{"compound": "Y3GeTe2", "space_group": "C2/m, #12", "method": "r2SCAN+rVV10", "mean atomic volume [Å³/atom]": 27.9}
{"compound": "LiCu2O2", "space_group": "Pnma, #62", "method": "DFT (r2SCAN)", "mean atomic volume [Å³/atom]": 10.0}
{"compound": "NiFe2I8", "space_group": "C2/m, #12", "method": "r2SCAN+U+rVV10", "mean atomic volume [Å³/atom]": 36.8}
{"compound": "RbSnP", "space_group": "P63mc, #186", "method": "r2SCAN+rVV10", "mean atomic volume [Å³/atom]": 30.9}
{"compound": "ScMgFe4", "space_group": "F-43m, #216", "method": "DFT (r2SCAN)", "mean atomic volume [Å³/atom]": 14.7}
{"compound": "C3H3F3NNaO3S", "space_group": "Pnma, #62", "observed": "volume 12.63 Å³/atom (173 K, diffraction)", "method": "r2SCAN+rVV10", "mean atomic volume [Å³/atom]": 11.9}
{"compound": "thallium antimonide", "space_group": "C2/m, #12", "observed": "TlSb (Pm-3m): volume 28.76 Å³/atom (diffraction)", "method": "r2SCAN+rVV10", "mean atomic volume [Å³/atom]": 31.5}
{"compound": "Ag3Zn2", "space_group": "Immm, #71", "method": "DFT (r2SCAN)", "mean atomic volume [Å³/atom]": 15.9}
{"compound": "GaAs", "space_group": "P42/mnm", "observed": "GaAs (F-43m): volume 22.59 Å³/atom (diffraction)", "method": "r2SCAN+rVV10", "mean atomic volume [Å³/atom]": 23.7}
{"compound": "Na2MgIrO4", "space_group": "P2/m, #10", "method": "DFT (r2SCAN)", "mean atomic volume [Å³/atom]": 10.8}
{"compound": "YTaO2(TeO3)2", "space_group": "Cmce, #64", "method": "DFT (r2SCAN)", "mean atomic volume [Å³/atom]": 13.9}
{"compound": "Cs3NdAc2Se6", "space_group": "C2/m", "method": "r2SCAN+rVV10", "mean atomic volume [Å³/atom]": 36.8}
{"compound": "KCaRhCl6", "space_group": "P-31c, #163", "method": "r2SCAN+rVV10", "mean atomic volume [Å³/atom]": 27.6}
{"compound": "Hf6In2Al", "space_group": "P-62m, #189", "method": "DFT (r2SCAN)", "mean atomic volume [Å³/atom]": 21.5}
{"compound": "Ba4In3Ga", "space_group": "Pmm2", "method": "DFT (r2SCAN)", "mean atomic volume [Å³/atom]": 40.0}
{"compound": "Sc4NiPt2", "space_group": "R-3m, #166", "method": "DFT (r2SCAN)", "mean atomic volume [Å³/atom]": 19.0}
{"compound": "K2TeO2F4", "space_group": "I4/m", "method": "DFT (r2SCAN)", "mean atomic volume [Å³/atom]": 17.1}
{"compound": "NaCuF3", "space_group": "P21/c", "method": "r2SCAN+U", "mean atomic volume [Å³/atom]": 11.6}
{"compound": "CsNiSbCl6", "space_group": "P312, #149", "method": "r2SCAN+U+rVV10", "mean atomic volume [Å³/atom]": 32.2}
{"compound": "Cs2NiMnS4", "space_group": "Fddd, #70", "method": "r2SCAN+rVV10", "mean atomic volume [Å³/atom]": 28.1}
{"compound": "YPtZn4", "space_group": "Cmcm, #63", "method": "DFT (r2SCAN)", "mean atomic volume [Å³/atom]": 17.5}
{"compound": "Rb2WBr5Cl", "space_group": "Fmm2, #42", "method": "r2SCAN+U+rVV10", "mean atomic volume [Å³/atom]": 31.2}
{"compound": "KCdAcBr6", "space_group": "P-31c, #163", "method": "r2SCAN+rVV10", "mean atomic volume [Å³/atom]": 36.8}
{"compound": "TlZnMoF6", "space_group": "Imma, #74", "method": "r2SCAN+U", "mean atomic volume [Å³/atom]": 16.9}
{"compound": "Ni2CoS3", "space_group": "P3m1, #156", "method": "DFT (r2SCAN)", "mean atomic volume [Å³/atom]": 16.4}
{"compound": "Heusler Co2FeSn", "space_group": "Fm-3m", "method": "DFT (r2SCAN)", "mean atomic volume [Å³/atom]": 13.2}
{"compound": "Rb3NpPu2Se6", "space_group": "C2/m", "method": "r2SCAN+rVV10", "mean atomic volume [Å³/atom]": 31.8}
{"compound": "Cs2Li12Te7", "space_group": "P-3, #147", "method": "r2SCAN+rVV10", "mean atomic volume [Å³/atom]": 25.0}
{"compound": "CsMgNiCl6", "space_group": "C2, #5", "method": "r2SCAN+U+rVV10", "mean atomic volume [Å³/atom]": 28.9}
{"compound": "YPt2AlSi", "space_group": "P4/nmm, #129", "method": "DFT (r2SCAN)", "mean atomic volume [Å³/atom]": 17.7}
{"compound": "Mg2As2O5", "space_group": "P-1, #2", "method": "DFT (r2SCAN)", "mean atomic volume [Å³/atom]": 13.1}
{"compound": "Mg2Ni3Ge2", "space_group": "Pmma, #51", "method": "DFT (r2SCAN)", "mean atomic volume [Å³/atom]": 14.8}